Compound, Space group, System, observed, Method, Remark, Result
AlBP₂, "R3m, No. 160", shear strain of +3.6% between the [11̄00] and [0001] directions, -, WC, -, calculated smallest direct gap 1.468 eV
ordered Cu₂Sn₀.₅Si₀.₅S₃, "Cm, No. 8", -, "Cu2Sn0.5Si0.5S3 (alloy, Cc): band gap 1.4 eV", r²SCAN+SOC, -, calculated smallest direct gap 0.581 eV
In₂AlN₃, "P3̄m1, No. 164", "(0001) in-plane biaxial strain of -2.4%, no out-of-plane cell relaxation", -, r²SCAN0, -, calculated smallest direct gap 3.689 eV
CsPbBr₃, "Cmcm, No. 63", biaxially strained by +2.4% in the (010) plane, -, HISS+SOC, -, calculated smallest direct gap 3.057 eV
MgBe2SeS2, Cc, -2.4% uniaxial strain along [001], -, PBEsol, -, calculated smallest direct gap 2.790 eV
SrMg₂N₂, "P3̄m1, No. 164", biaxially strained by -1% in the (0001) plane, -, r²SCAN0, -, "calculated smallest direct gap 4.126 eV; energy relative to the unstrained cell 2.334 meV/atom; mean in-plane stress, positive in tension -2.534 GPa"
Al₃BN₄, "P4̄3m, No. 215", -, -, MS0, -, calculated smallest direct gap 4.032 eV
vacancy-ordered double perovskite Rb₂SnBr₆, "Fm3̄m, No. 225", biaxially strained by +1.5% in the (001) plane, -, PBE0@PBE, -, calculated smallest direct gap 3.050 eV
ordered In₀.₅Al₀.₅BN₂, "Pm, No. 6", -, -, evGW@r²SCAN, -, calculated smallest direct gap 3.914 eV
RbK₄CuSb₂, "R3̄m, No. 166", -, -, PBEsol+D4+SOC, -, calculated smallest direct gap 1.048 eV
MgCd2WO6, R3, at 2.5 GPa, -, HSE06, -, calculated smallest direct gap 4.151 eV
Cu₆SnTeSe₄S₄, "Imm2, No. 44", -, -, HSE06, doubtful, calculated smallest direct gap 0.624 eV
ordered Sc₀.₂₅Ga₀.₂₅Al₀.₅N, "Pmm2, No. 25", biaxially strained by +4.5% in the (001) plane, -, WC, -, calculated smallest direct gap 2.649 eV
In2Te2BrI, Cm, -, -, HSE06+D3, -, calculated smallest direct gap 2.044 eV
RbMgInF₄, "I4mm, No. 107", -, -, PBEsol, -, calculated smallest direct gap 3.123 eV
BaPbGe₂O₆, "Fm3̄m, No. 225", -, -, HSE06, -, calculated smallest direct gap 1.371 eV; hole mass (harmonic mean over directions) 0.902 m_e
YSc₂In₃Se₆, "C2/m, No. 12", -, -, LDA, -, calculated smallest direct gap 0.706 eV
bixbyite In₂O₃, "Ia3̄, No. 206", -, "band gap 2.8 eV (cubic, direct)", r2SCAN, -, calculated smallest direct gap 1.659 eV
ordered In₁.₅Al₀.₅S₃, "R3, No. 146", -, -, MS-PBEl, -, calculated smallest direct gap 1.446 eV
KCa₂TaO₅, "Immm, No. 71", -, -, vdW-DF3-opt2, -, calculated smallest direct gap 3.268 eV
Sb₂Se₂Te, "R3m, No. 160", -, -, r²SCANh, -, calculated smallest direct gap 0.741 eV
YRhTe, "F4̄3m, No. 216", -, -, rev-vdW-DF2, doubtful: the gap is so narrow that the bands may be crossed or inverted, calculated smallest direct gap 0.102 eV
RhAlI₆, "C2, No. 5", -, -, r2SCAN, -, calculated smallest direct gap 1.639 eV
ordered Ba₀.₂₅Sr₀.₅Ca₀.₂₅Se, "P2/m, No. 10", lattice fixed to that of BaSr₂CaTe₄, -, PBEsol, -, calculated smallest direct gap 2.083 eV